[isotropic Eliashberg theory in PBEsol] Ca2TlGa (space group Fm-3m): isotropic Eliashberg T_c = 0.7 K
[DFT-r2SCAN] tetragonal Bi2WSiO8 (space group I-4, #82): highest Γ-point phonon frequency without LO–TO splitting = 914 cm⁻¹
[a calculation of effective masses (r2SCAN on HSE06+D3's structure, without spin-orbit coupling)] monoclinic LaCd2I7 (space group C2/m, #12): splitting between the spin-up and spin-down valence band maxima = 0.00 eV
[r2SCAN+rVV10] MgCuSb (space group Pnma), no spin: volume = 19.3 Å^3/atom; vs experiment: MgCuSb (F-43m): volume 19.55 Å³/atom (diffraction)
[Boltzmann transport with scattering in proportion to the density of states (r2SCAN's bands fitted to HSE06's, with spin-orbit coupling)] trigonal CuScTe2 (space group P3m1, #156), temperature: 600, bands: hse06: thermopower of the undoped material at 600 K with DOS-proportional scattering = 457 μV/K
[r2SCAN+rVV10] Cs2AgScCl6 (space group Fm-3m): ρ = 3.75 g/cm³, E_compound − E_competing phases = -19 meV atom⁻¹, atomisation energy per atom = 3.86 eV atom⁻¹
[DFT-HSE06] tetragonal ordered CuIn0.5Al0.5Te2 (space group I-4, #82): volume = 29.1 Å^3/atom
[r2SCAN+rVV10] tetragonal Zr5Te4 (space group I4/m, #87): computed electronic band gap = 0.00 eV
[r2SCAN+rVV10] monoclinic LiBa2Bi3 (space group P21/m, #11): E_form = -0.85 eV atom⁻¹
[r2SCAN+rVV10] braggite PdPt3S4: ρ = 10.02 g/cm³, E_compound − E_competing phases = 6 meV atom⁻¹, atomisation energy per atom = 4.89 eV atom⁻¹
[DFT-PBEsol] cubic CaLaMg2 (space group Fm-3m, #225): volume = 30.1 Å^3/atom
[DFT-r2SCAN] monoclinic K3(NO2)2I (space group Cm, #8): magnetic moment per atom = 0.00 μ_B/atom
[r2SCAN+rVV10] RbW4S8 (space group P-6m2): largest intraband plasma frequency = 2.23 eV, plasma frequency anisotropy ω_p,max/ω_p,mid = 1.0
[DFT-r2SCAN] hexagonal TlInBi (space group P63/mmc, #194): E_form = -0.03 eV atom⁻¹
[DFT-HSE06] olivine Mg2GeO4: computed electronic band gap = 5.51 eV; vs experiment: Mg2GeO4 (spinel, Fd-3m): optical gap 5.1 eV (film, spectroscopic ellipsometry)
[DFT-r2SCAN] Ti2SnC MAX phase: resistivity ρ at 300 K = 14.0 μΩ cm
[DFT (LDA)] Na2CdZnF6 (space group R3): magnetic moment per atom = 0.00 μ_B/atom
[DFT-r2SCAN] monoclinic Sr2LaTaO6 (space group P21/c, #14): volume = 15.1 Å^3/atom
[DFT-r2SCAN] tetragonal Li2ZrF6 (space group P42/mnm, #136): electronic part of the relative permittivity (ε_el) = 2.20, frequency of the lowest-lying optical mode = 57 cm⁻¹, highest optical phonon frequency for q → 0 including the nonanalytic term = 639 cm⁻¹, inverse effective dielectric constant (1/ε_∞ − 1/ε_0) = 0.339
[DFT-HSE06] tetragonal LiGaH4 (space group I-4, #82): computed min. direct gap = 6.82 eV
[DFT-r2SCAN] trigonal RbZr3C2O2 (space group P3m1, #156): E_form = -1.88 eV atom⁻¹
[r2SCAN+rVV10] cubic NaOsAlH6 (space group F-43m, #216): ρ = 5.89 g/cm³, E_compound − E_competing phases = 87 meV atom⁻¹, atomisation energy per atom = 3.21 eV atom⁻¹
[DFT-r2SCAN] monoclinic NaBO2 (space group P21/c, #14): ρ = 2.48 g/cm³, E_compound − E_competing phases = 35 meV atom⁻¹, atomisation energy per atom = 5.64 eV atom⁻¹; vs experiment: NaBO2 (R-3c): density 2.46 g/cm³ (298 K)
[DFT-r2SCAN] cubic SrSn3 (space group Pm-3m, #221): magnetic moment per atom = 0.00 μ_B/atom